{"compound": "bismuth(III) arsenate (BiAsO4)", "space_group": "I-4, No. 82", "method": "PBEsol", "m_e* [m_0]": 1.32}
{"compound": "BST 50/50 (BaSrTi2O6)", "space_group": "Fm-3m, No. 225", "system": "+2.4% biaxial strain parallel to (110)", "lab value": "Ba0.5Sr0.5TiO3 (alloy, Pm-3m): optical gap = 3.2 eV (film, spin-coated at 8000 rpm on Si, annealed at 850 C, Tauc plot from reflectance)", "method": "r2SCAN", "computed VBM–CBM gap [eV]": 2.08}
{"compound": "CuAu-ordered GaInSb2", "method": "PBE", "volume per atom [Å^3/atom]": 33.2}
{"compound": "NbO6Sr2Ti", "space_group": "P4/mmm, No. 123", "system": "-3% biaxial strain parallel to (001)", "method": "PBEsol", "electronic DOS in a window of about ±0.2 eV centered on the Fermi energy [states/eV per atom]": 0.190}
{"compound": "Ga2InP3", "space_group": "Imm2, No. 44", "method": "GW (G₀W₀@PBE)", "computed VBM–CBM gap [eV]": 2.07}
{"compound": "TaNb2N3", "space_group": "Amm2", "system": "+3% uniaxial strain along [010]", "method": "PBEsol", "electronic DOS in a window of about ±0.2 eV centered on the Fermi energy [states/eV per atom]": 0.079, "strain energy [meV per atom]": 14.56, "longitudinal stress in uniaxial tension (+) or compression (−) [GPa]": 14.63}
{"compound": "carborundum (SiC)", "space_group": "Imm2, No. 44", "lab value": "SiC (R3m): volume = 10.33 Å³/atom (diffraction)", "method": "PBE", "volume per atom [Å^3/atom]": 11.4}
{"compound": "SnZr3S2Se6", "space_group": "Pm", "method": "PET-MAD-S 1.6+D3(BJ) (machine-learned potential)", "volume per atom [Å^3/atom]": 25.1}
{"compound": "CaMnSSe", "space_group": "R3m, No. 160", "method": "AM05", "remark": "not the ground state", "enthalpy of formation [eV/atom]": -1.20}
{"compound": "MgSSeZn", "space_group": "P3m1, No. 156", "system": "-1.5% biaxial strain parallel to (0001)", "method": "PBE", "remark": "without LO-TO splitting", "highest optical phonon frequency at Γ [cm-1]": 339}
{"compound": "Cu2PbS5Sn", "space_group": "P3m1, No. 156", "system": "pressure: 1 GPa", "method": "rev-vdW-DF2", "computed VBM–CBM gap [eV]": 0.00}
{"compound": "CdZn2SeTe2", "space_group": "Cm", "system": "+2.4% biaxial strain in the (010) plane", "method": "Stillinger-Weber (force field)", "strain energy [meV per atom]": 9.367, "mean biaxial stress (tension positive) [GPa]": 2.165}